ZrGeO₄ (No. 65) by rigid-ion Morse (force field) -> cell volume per atom 11.1 Å³/atom; vs expt.: ZrGeO4 (I41/a): volume 10.41 Å³/atom (diffraction)
Mo₃ReS₈ (No. 6), biaxial ε∥ = +1.6%, (001) plane by GFN1-xTB (tight binding) (remark: doubtful: it relaxed to a cell whose proportions differ from the given one's by over 8%) -> cell volume per atom 18.0 Å³/atom
Si2N2O (Cmc21), -1.2% biaxial strain in the (010) plane by PBEsol -> cell volume per atom 11.8 Å³/atom; vs expt.: unstrained Si2N2O (Cmc21): volume 11.81 Å³/atom (diffraction)
In₆NSb₅ (No. 6) by PBEsol -> cell volume per atom 30.6 Å³/atom
ordered Hf₀.₅Ti₀.₅WO₄ (No. 10), biaxial ε∥ = -2.4%, (001) plane by PBEsol -> cell volume per atom 11.1 Å³/atom
PtNi₃ (No. 166), opposite spins on successive (112̄0) layers by PBEsol -> cell volume per atom 11.8 Å³/atom
Ta₂Nb₂CrN₅ (No. 12) by SevenNet-l3i5 (machine-learned potential) -> cell volume per atom 10.5 Å³/atom
Ba₂TiRuO₆ (No. 123), biaxial ε∥ = -0.5%, (001) plane by PET-OMat-S (machine-learned potential) -> cell volume per atom 13.1 Å³/atom
ZrGe₃O₈ (No. 21) by PET-OMat-S (machine-learned potential) -> cell volume per atom 11.8 Å³/atom
cubic BaTiO3 (Pm-3m), +0.8% biaxial strain in the (001) plane by PBE -> cell volume per atom 13.2 Å³/atom; vs expt.: unstrained BaTiO3 (Pm-3m): volume 12.86 Å³/atom (diffraction)
Ti₂CrN₃ (No. 71), biaxial ε∥ = -1.6%, (001) plane by PBEsol -> cell volume per atom 8.9 Å³/atom
Cu (No. 229) by SevenNet-l3i5 (machine-learned potential) -> cell volume per atom 11.9 Å³/atom; vs expt.: Cu (Fm-3m): volume 11.81 Å³/atom (diffraction)
2H-WSe₂, biaxial ε∥ = -1.6%, (0001) plane by PET-OMAD-S+D3(BJ) (machine-learned potential) -> cell volume per atom 18.4 Å³/atom; vs expt.: unstrained WSe2 (P63/mmc): volume 20.15 Å³/atom (diffraction)
ScB4Al3N8 (Pm) by PBEsol -> cell volume per atom 8.7 Å³/atom
cubic perovskite KNiF₃ by LDA+U (remark: not the ground state) -> cell volume per atom 11.8 Å³/atom
AgBiO₂ (No. 166) by BLYP -> cell volume per atom 16.8 Å³/atom
Se₅S (No. 1), -2% uniaxial strain parallel to [001] by rev-vdW-DF2 -> cell volume per atom 24.8 Å³/atom
In3AlP2As2 (R3m), -1.5% uniaxial strain along [1-100] by PBE -> cell volume per atom 26.3 Å³/atom
CuPt-ordered InGaAs2 (R3m), +1.5% uniaxial strain along [0001] by SCAN -> cell volume per atom 25.7 Å³/atom
SrPbZrNbO₆ (No. 99), at 5 GPa by PET-MAD-S 1.6 (machine-learned potential) -> cell volume per atom 13.4 Å³/atom
ordered Zr₀.₂₅Ti₀.₇₅O₂ (No. 8), biaxial ε∥ = +1.6%, (100) plane by PET-OMat-S (machine-learned potential) -> cell volume per atom 13.2 Å³/atom
PdNi₃Ge₄ (No. 6) by PET-OMat-S (machine-learned potential) -> cell volume per atom 14.4 Å³/atom
Ni3Sn3Sb (Cm) by PBE -> cell volume per atom 18.5 Å³/atom
Cd₃Ga₂O₆ (No. 160) by LDA -> cell volume per atom 12.8 Å³/atom
BaMg₂Bi₂ (No. 164) by revPBE+D3(BJ) (remark: doubtful: the cell isn't fully relaxed) -> cell volume per atom 33.7 Å³/atom; vs expt.: volume 33.63 Å³/atom (diffraction)
TiTaAl₆ (No. 65), biaxial ε∥ = -2%, (001) plane by PET-MAD-S 1.6 (machine-learned potential) -> cell volume per atom 15.1 Å³/atom
delta′-NbN (No. 194) by AM05 -> cell volume per atom 10.4 Å³/atom; vs expt.: volume 10.55 Å³/atom (diffraction)
magnetite (Fe₃O₄) by PBEsol -> cell volume per atom 10.1 Å³/atom; vs expt.: volume 10.57 Å³/atom (293 K, diffraction)
In₆AlAs₄Sb₃ (No. 44), biaxial ε∥ = +1%, (001) plane by PBE+D3(BJ) -> cell volume per atom 30.9 Å³/atom
Ti4C3N (Pm-3m), +1.5% uniaxial strain along [001] by PBEsol -> cell volume per atom 9.8 Å³/atom
ordered Mg₀.₅Zn₀.₅O (No. 59), +1.2% uniaxial strain parallel to [001] by rigid-ion Morse (force field) -> cell volume per atom 9.3 Å³/atom
Hf₅GaSn₃ (No. 193) by MACE-MPA-0 (machine-learned potential) -> cell volume per atom 20.8 Å³/atom